Computed values

Mg4PdAu3Al2 (C2); DFT (PBEsol); incompressibility: 89 GPa
CdHgC4N4Se4 (I-4); DSH; calculated band gap Eg: 4.6 eV
Y2AuPd (Fm-3m); HSE06 hybrid DFT; average DOS within approximately ±0.2 eV of the Fermi level: 0.558 states/eV per atom; Fermi velocity averaged over the Fermi surface: 6.939 10⁵ m/s
CuSnAsTe (R3m); vdW-DF-cx (remark: doubtful: it includes the strain energy of another functional's geometry); E_form: -0.1 eV atom⁻¹
cubic BAs, +2% equibiaxial strain in (110), other strain components zero; DFT-LDA; energy difference ΔE with respect to the unstrained lattice: 12.25 meV/atom; average in-plane stress (tensile positive): 7.194 GPa
YNbO4 (P2_1/c); SevenNet-0 (machine-learned potential); arithmetic mean of the Voigt and Reuss shear moduli: 71.30 GPa; isotropic Young's modulus in the Voigt–Reuss–Hill (VRH) scheme: 187.0 GPa; Voigt-Reuss-Hill Poisson ratio ν_VRH: 0.311; longitudinal sound velocity vl (polycrystalline): 7.221 km s⁻¹; S-wave velocity of the polycrystalline material: 3.780 km s⁻¹; Debye temperature from elastic wave velocities: 527.0 K
Ba3SrZn2As2Sb2 (Pm); r2SCAN meta-GGA; hole effective mass (harmonic mean over directions): 0.215 mₑ; Γ-point frequency of the computational cell's topmost phonon branch: 255.9 1/cm; ΔH_mix relative to Ba2ZnAsSb (P21/m) and Sr2ZnAsSb (P21/m): 5.638 meV/atom
Na3AuO (Pm-3m), +1% biaxial strain in the (001) plane; PBEsol+D3(BJ); energy difference ΔE with respect to the unstrained lattice: 0.996 meV/atom; average in-plane stress (tensile positive): 0.909 GPa
LaIrGa5 (P4/mmm), at the lattice parameters of LaCoGa5; GAM; calculated band gap Eg: 0.0 eV
InAl4N5 (R-3m); LAK; electron effective mass m*: 0.56 mₑ
Ni3Al2Bi (P-6m2); DFT (PBEsol); volume per atom: 15 Å³/atom
PtAu2Zn3 (P4/mmm), at the lattice parameters of NiAu2Zn3; WC; calculated band gap Eg: 0.0 eV
VMoPd (P4/nmm); r2SCAN meta-GGA (remark: without LO-TO splitting); maximum zone-center phonon frequency (no LO-TO splitting): 265 1/cm
Pt5S3Se5Te2 (P3m1); HSE06+D3(BJ) (remark: doubtful: it relaxed to a cell whose proportions differ from the given one's by over 8%); volume per atom: 19 Å³/atom
ScBiO4 (P2/c); r2SCAN0; calculated band gap Eg: 3.6 eV
ZrTi2InB (P4/mmm); r2SCAN+SOC; E_form: -0.5 eV atom⁻¹
KScS2 (P-3m1); DFT-LDA; Debye temperature from elastic wave velocities: 415.2 K
TiSnS4 (P222_1); DFT (PBEsol); S-wave velocity of the polycrystalline material: 1.657 km s⁻¹; Debye temperature from elastic wave velocities: 185.7 K
PbSiO4 (Cmmm); GW (G₀W₀@HSE06); calculated band gap Eg: 1.9 eV
Ag2AlAsS4 (P1); DFT (PBEsol); volume per atom: 21 Å³/atom
CaAlSi (Imma); SG4; volume per atom: 19 Å³/atom
VIr2Rh (P4/mmm), +1% biaxial strain parallel to (110); PET-OMAD-S (machine-learned potential); energy difference ΔE with respect to the unstrained lattice: 5.461 meV/atom; average in-plane stress (tensile positive): 6.427 GPa
CaBi2O6 (P-31m); r2SCAN meta-GGA; min. optical phonon freq. at Γ (imag. as negative): 74.30 1/cm
NaRuO3 (R-3c); PBEsol+DMFT; calculated band gap Eg: 0.0 eV
NbTaAl2 (Cmmm); PET-OMAD-S (machine-learned potential); volume per atom: 16 Å³/atom
SrCaZnN2 (I4mm); optB86b-vdW; volume per atom: 17 Å³/atom
Sc2SbSe (R-3m); SOGGA; average DOS within approximately ±0.2 eV of the Fermi level: 0.471 states/eV per atom; Fermi velocity averaged over the Fermi surface: 4.949 10⁵ m/s; direction-averaged Drude plasma frequency: 4.107 eV; ab-plane unscreened plasma frequency: 4.340 eV; ωp ∥ c: 3.598 eV; direction-averaged resistivity scaling figure of merit (ρ0λ): 16.43 10⁻¹⁶ Ω m²
SrMgGa2 (R3m); optB88-vdW (remark: doubtful: it includes the strain energy of another functional's geometry); E_form: -0.3 eV atom⁻¹
MgMoN2 (P6_3/mmc), at a pressure of 6 GPa; B3PW91; calculated Eg (direct): 2.806 eV
AlB2-type MgB2 (P6/mmm), -1.5% uniaxial strain along [11-20]; PET-OMAD-S (machine-learned potential); volume per atom: 9 Å³/atom [expt.: unstrained MgB2 (P6/mmm): volume = 9.68 Å³/atom (diffraction)]
In2AlP2N (Cm); r2SCAN meta-GGA (remark: without LO-TO splitting); maximum zone-center phonon frequency (no LO-TO splitting): 676 1/cm
L12 AgCu3 (Pm-3m); PET-OMAD-S (machine-learned potential); incompressibility: 146 GPa